Calculated properties

zinc-blende AlN, -1% uniaxial strain along [001] by DFT-PBE => average volume per atom 10.6 Å³ per atom; vs observed: unstrained AlN (P63mc): volume = 10.43 Å³/atom (diffraction)
NaSrLaTeO6 in F-43m by DFT-PBE => calculated density 5.783 g cm⁻³, mean nearest-neighbour distance 2.140 Å, a-axis lattice constant 8.160 Å, average nearest-neighbor distance at the 6-coordinate Na site 2.156 Å
SiGe in #164, -4.5% uniaxial strain along [0001] by DFT (LDA) => strain energy per atom 25.24 meV atom⁻¹, uniaxial stress (+ tensile, − compressive) -8.787 GPa
Sc2AlN3 in #139, +3% uniaxial strain along [110] by DFT-r2SCAN => computed band gap 0.65 eV
HfSiC2 in P63mc by PET-OMAD-S (machine-learned potential) => average volume per atom 13.1 Å³ per atom
β-Si3N4 in #176, +2.4% uniaxial strain along [0001] by MACE-MPA-0 (machine-learned potential) => strain energy per atom 8.150 meV atom⁻¹, uniaxial stress (+ tensile, − compressive) 10.10 GPa
ZnSn3O4 in #107, +1% uniaxial strain along [001] by PBE+D3(BJ) => effective mass of electrons 0.35 mₑ
σ-Ni2P2O7 in P21/c, -1% biaxial strain in the (001) plane by DFT-PBEsol (remark: not the ground state) => average volume per atom 10.1 Å³ per atom; vs observed: unstrained Ni2P2O7 (P21/c): volume = 10.68 Å³/atom (diffraction)
ZrMoRu2N2 in #99 by DFT-PBE => D(E) averaged from about 0.2 eV below to about 0.2 eV above EF 0.783 states/eV per atom
NbMoS4 in #187, +0.75% uniaxial strain along [11-20] by PBE+D3(BJ) => a-axis lattice constant 3.225 Å, c 11.94 Å, calculated density 4.873 g cm⁻³, mean nearest-neighbour distance 2.429 Å, minimum first-shell distance around Nb 2.447 Å, largest Nb–ligand distance in the first coordination shell 2.452 Å
cubic perovskite SrNbO3, -0.5% uniaxial strain along [110] by DFT-r2SCAN => computed band gap 0.00 eV
GeSi3 in #10 by PET-OMAD-S (machine-learned potential) => bulk modulus B 82 GPa
In3GaAl2N6 in #8 by MACE-MPA-0 (machine-learned potential) => Debye temperature from elastic constants 483.5 K
PbZrO3 in Pm-3m, at 5 GPa by revPBE => computed direct gap Eg,dir 2.530 eV
HfTi3Si2Ge2 in Pm, at 3 GPa by DFT-PBEsol => average volume per atom 15.3 Å³ per atom
Tl2CrMnCl6 in #123 by DFT-PBE => net magnetization 0.90 Bohr magnetons per atom